DFT results

Q: What does r2SCAN give for CaCu₂Sb₂Sr (space group No. 164)?
A: The magnitude of e²qQ/h at the Ca site is 0.166 MHz, the highest nuclear quadrupole resonance frequency of calcium is 0.035 MHz, the main component Vzz of the EFG tensor at Cu is 7.69 ×10²¹ V/m², the asymmetry parameter of the electric field gradient at Cu is 0.00, the magnitude of e²qQ/h at the Cu site is 40.9 MHz and the highest nuclear quadrupole resonance frequency of copper is 20.4 MHz.

Q: What does r²SCAN+rVV10 give for DyAg(C₂O₄)(SO₄)·H₂O (space group No. 12)?
A: The b-axis electron effective mass is 6.0 mₑ and the effective electron mass in the c direction is 6.3 mₑ.

Q: What does r²SCAN+rVV10 give for CsHfKSe₃ (space group No. 15)?
A: The occupied Se 4p band centre relative to the VBM is -1.73 eV.

Task: estimate the r2SCAN result for Ce₂P₄Rh₃Ru (space group No. 115).
Answer: total magnetic moment per atom 0.0 μB/atom

Q: What does r²SCAN+SOC give for YAcUO6 (space group P-31c)?
A: The spin splitting of the valence band is 0.00 meV, the α (VB spin splitting) is 0.00 eV Å, the energy separation of the spin-split conduction bands is 0.00 meV and the conduction-band spin-splitting constant α is 0.00 eV Å.

Task: estimate the r2SCAN result for Au₈InSb₄ (space group No. 2).
Answer: N(EF) 0.36 per eV per atom

Q: What does r2SCAN give for Sr4RhPd (space group C2/c)?
A: The bulk elastic modulus is 28 GPa.

Q: What does HSE06 give for BaN₂Si (space group No. 62)?
A: The calculated smallest direct gap is 3.03 eV and the bandgap calculated with spin–orbit coupling (SOC) is 3.01 eV.
Experiment gives BaN2Si (Cmce) an optical gap of 4.1 eV (roughly, at an unstated temperature).

Q: What does r²SCAN+rVV10 give for C₇H₁₀O₅ (space group No. 1)?
A: The energy spacing of the two uppermost valence bands is 0.43 eV.

Task: estimate the r2SCAN result for AgLa₂NiZn (space group No. 11).
Answer: 44 component of the elastic stiffness tensor in Voigt notation 7.3 GPa, 55 component of the elastic stiffness tensor in Voigt notation 19.8 GPa, 66 component of the elastic stiffness tensor in Voigt notation 18.8 GPa, 15 component of the elastic stiffness tensor in Voigt notation 0.7 GPa, 25 component of the elastic stiffness tensor in Voigt notation 5.7 GPa and 35 component of the elastic stiffness tensor in Voigt notation 5.1 GPa

Q: What does r²SCAN shifted to the HSE06 gap give for double perovskite IrMgO₆Pr₂ (remark: 4f levels left out)?
A: The calculated absorption onset relative to the band gap is 0.02 eV, the direct absorption onset at α = 10 μm⁻¹ is 1.58 eV, the optical absorption coefficient for vertical transitions at a wavelength of 589 nm is 16 per μm and the maximum theoretical PV efficiency for a 0.5-micrometer-thick absorber (direct absorption only) is 23.3 %.

Task: estimate the r²SCAN+U result for FeMgO₄Sn (space group No. 74).
Answer: total magnetic moment per atom 0.0 μB/atom